Benchmark for Np3Se4 (I-43d)

Lattice constant a. Calculations give 8.545 Å with DFT (PBEsol). Measurements give 8.83 Å (Th3P4 type) and 8.826 Å (diffraction).

Volume. Calculations give 25.06 Å³/atom with DFT (r2SCAN), 22.28 Å³/atom with DFT (PBEsol) and 23.42 Å³/atom with MACE-MPA-0 (machine-learned potential). Measurements give 24.56 Å³/atom (diffraction).